HSE gives the (101) surface plane of Cu1 Sc1 Y1 (P4/nmm, tetragonal) (t_film = 11.1 Å) a calculated Eg of 0.0 eV.
HSEsol predicts that F3 In1 Tl1 (I4/mmm, tetragonal) has a calculated Eg of 3.5 eV.
vdW-DF2 predicts that the (001) surface plane of bismuth dioxide (BiO2) (C2/c, monoclinic) (t_film = 6.6 Å) has a calculated Eg of 0.0 eV. Experimentally, bulk BiO2 (C2/c) has an optical gap of 2.0 eV (at an unstated temperature).
GAM predicts that the (110) surface of AgCu4 (I4/mmm) (3.8 Å film) has a calculated Eg of 0.0 eV.
HSE gives the (110) surface plane of Au4 Ca5 Ge1 (P4/mmm, tetragonal) (t_film = 5.0 Å) a calculated Eg of 0.0 eV.
HSE predicts that the (11-20) surface plane of Cd3 Se2 Te3 Zn2 (R3m, rhombohedral) (t_film = 4.4 Å) has a calculated Eg of 2.8 eV.
HSE predicts that Ga2 Mg3 Pd3 (Cmcm, orthorhombic) has a calculated Eg of 0.0 eV.
LDA gives the (110) surface plane of Nb1 Rh1 Ru1 Sc1 (F-43m, cubic) (t_film = 13.4 Å) a calculated Eg of 0.0 eV.
r²SCAN gives Mn1 Ni5 Rh1 Ta1 (Pmmm, orthorhombic) a calculated Eg of 0.0 eV.
HSE predicts that the (0001) surface of Ta4Mo3 (R-3m) (6.5 Å film) has a calculated Eg of 0.0 eV.
HSEsol predicts that Ag1 Au5 Sc6 (Cmmm, orthorhombic) has a calculated Eg of 0.0 eV.
TASK predicts that the (001) surface plane of N3 Nb1 Sr2 (C2/c, monoclinic) (t_film = 6.2 Å) has a calculated Eg of 3.0 eV.
HSE12 gives the (001) surface plane of Mg1 O6 Si2 Zn1 (C2/c, monoclinic) (t_film = 9.9 Å) a calculated Eg of 4.8 eV.
HSEsol predicts that Fe1 Mn1 (P-3m1, trigonal) has a calculated Eg of 0.0 eV.
r²SCANh gives Al1 B2 P2 Sb1 (P3m1, trigonal) a calculated Eg of 1.1 eV.
HISS predicts that the (100) surface plane of Cl5 Fr2 O1 W1 (I4mm, tetragonal) (t_film = 3.6 Å) has a calculated Eg of 0.0 eV.
rVV10 predicts that Mo1 S6 W1 Zr1 (Cm, monoclinic) (remark: doubtful: the gap is so narrow that the bands may be crossed or inverted) has a calculated Eg of 0.1 eV.
HSE predicts that a sheet of Tl2HfSe3 (P21/m) (1 layer) has a calculated Eg of 1.4 eV.
HISS gives a 2D slab of Cr1 Cu2 S4 (P-42m, tetragonal) (3-layer) a calculated Eg of 1.4 eV.
HSE predicts that P1 Rh1 Se1 (P2_13, cubic) has a calculated Eg of 1.9 eV.
SOGGA predicts that C2 Ga2 Mn1 Mo3 (P3m1, trigonal) has a calculated Eg of 0.0 eV.
MS1 predicts that the (100) surface plane of Ba1 Ga2 Mg3 (C2/m, monoclinic) (t_film = 7.7 Å) has a calculated Eg of 0.0 eV.
rSCAN gives Al4 Ga6 N12 Sc1 Y1 (C2, monoclinic) a calculated Eg of 2.8 eV.
LDA predicts that Cs2 H5 N1 (Cm, monoclinic) has a calculated Eg of 2.7 eV.